Hg4Se3S (P-1) was studied in MVS, where its electron band mass equals 0.42 m_e.
SrNbPSe2 (P4/mmm) was studied in SevenNet-l3i5 (machine-learned potential), where its Voigt–Reuss–Hill shear modulus equals 17.16 GPa, its Hill Young's modulus E_H equals 47.61 GPa, its elastic stiffness coefficient c11 equals 113.2 GPa, its elastic stiffness coefficient c12 equals 43.45 GPa, its elastic stiffness coefficient c13 equals 36.88 GPa and its elastic stiffness coefficient c33 equals 183.4 GPa.
Within DFT-r2SCAN, ScCoZn (Imma) (biaxially strained by -2% in the (100) plane) is found to have a near-Fermi-level density of states (DOS, window half-width ≈ 0.2 eV) of 0.695 states/eV per atom, a strain energy of 8.211 meV atom⁻¹ and a ⟨σ_∥⟩ (tension positive) of -4.402 GPa.
BaAl2ZrO6 (R-3) was studied in SevenNet-l3i5+D3(BJ) (machine-learned potential), where its Voigt–Reuss–Hill shear modulus equals 48.60 GPa, its Hill Young's modulus E_H equals 126.4 GPa, its elastic stiffness coefficient c11 equals 239.6 GPa, its elastic stiffness coefficient c12 equals 86.51 GPa, its elastic stiffness coefficient c13 equals 40.06 GPa and its elastic stiffness coefficient c33 equals 165.3 GPa.
Within PET-OMat-S (machine-learned potential), V5Se2S2 (C2/m) (+1.2% biaxial strain in the (001) plane) is found to have a strain energy of 2.703 meV atom⁻¹ and a ⟨σ_∥⟩ (tension positive) of 2.385 GPa.
Within vdW-DF3-opt2, CrNb4 (I4/m) (on the lattice of TaNb4) is found to have a near-Fermi-level density of states (DOS, window half-width ≈ 0.2 eV) of 1.406 states/eV per atom.
RbMnSb (P4/nmm) was studied in DFT-r2SCAN (remark: not the ground state), where its net magnetization equals 1.66 μB per atom.
Experiment gives TiCo2Sn (Fm-3m) a net moment of 0.492 μB/atom (at 5 K, by SQUID magnetometry, on a polycrystal). Within DFT-PBEsol, Heusler TiCo2Sn (Fm-3m) (-1.5% biaxial strain in the (110) plane) is found to have a net magnetization of 0.49 μB per atom.
Within PET-OMat-S (machine-learned potential), CrRu3 (Pm-3m) is found to have a bulk modulus K of 259 GPa.
Within MS1, MgIr2Si2 (Pmmn) (remark: doubtful: it includes the strain energy of another functional's geometry) is found to have a heat of formation of -0.44 eV atom⁻¹.
Within rigid-ion Morse (force field), beta-Al2TiO5 (ε_biax = +2.4% in the (001) plane, all other strains zero) (remark: doubtful: it relaxed to a cell whose proportions differ from the given one's by over 8%) is found to have a strain energy of 18.20 meV atom⁻¹ and a ⟨σ_∥⟩ (tension positive) of 11.23 GPa.
YScTe (P4/nmm) was studied in PET-MAD-S 1.6 (machine-learned potential), where its lowest optical-branch frequency at the BZ center (negative for an imaginary mode) equals 76.95 cm^-1.